| formula | symmetry | theory | lattice constant a [Å] | lattice constant b [Å] | lattice constant c [Å] | lab value |
|---|---|---|---|---|---|---|
| ZnBaOS | Cmcm | RPBE | 4.025 | 13.246 | 6.249 | a = 3.962, b = 12.854, c = 6.117 Å (240 K, diffraction, on the paper's own axes) |